Calculated properties

HSE06 gives CN2Na2 [No. 12] a V/N of 13.1 A^3/atom. PBEsol predicts that CoIn2Te4 [No. 5] has a V/N of 31.3 A^3/atom. r2SCAN gives AlNi2Pt3 [No. 65] (remark: doubtful) a V/N of 13.5 A^3/atom. HSE06 predicts that O6SnTiZn2 [No. 146] has a V/N of 10.7 A^3/atom. HSE06 predicts that Co5GaB2 [Immm] (remark: doubtful: it relaxed to a cell whose proportions differ from the given one's by over 8%) has a V/N of 10.4 A^3/atom. PET-MAD-S 1.6 (machine-learned potential) gives As2InK2Li [No. 64] a V/N of 26.7 A^3/atom. Measurements on it find a volume of 26.55 Å³/atom (diffraction). SevenNet-l3i5 (machine-learned potential) predicts that Ag3Au3Ga2InY3 [No. 44] has a V/N of 20.5 A^3/atom. HSE12s predicts that Hf3Ir6Sc2Y [No. 71] has a V/N of 17.4 A^3/atom.